First-principles data

Q: What does SevenNet-0 (machine-learned potential) give for Hf2CoNi3Si4 in C222 (+0.75% biaxial strain in the (001) plane)?
A: The volume is 13.7 A^3/atom.

Q: What does rev-vdW-DF2 give for 1T-hafnium diselenide in P-3m1, #164 (+2.4% shear, axes [11-20] and [0001])?
A: The direction-averaged hole mass mh (harmonic mean) is 0.275 m_0, the strain energy is 0.510 meV/atom and the shear component of the stress tensor is 0.268 GPa.

Task: estimate the CHGNet 0.3.0 (machine-learned potential) result for ScGaAl2O6 in R3, #146 (biaxially strained by +3.6% in the (10-10) plane).
Answer: volume 10.3 A^3/atom

Task: estimate the PET-OMAD-S (machine-learned potential) result for silicon (Si).
Answer: volume 20.1 A^3/atom
Measurements on it find a volume of 20.02 Å³/atom (diffraction).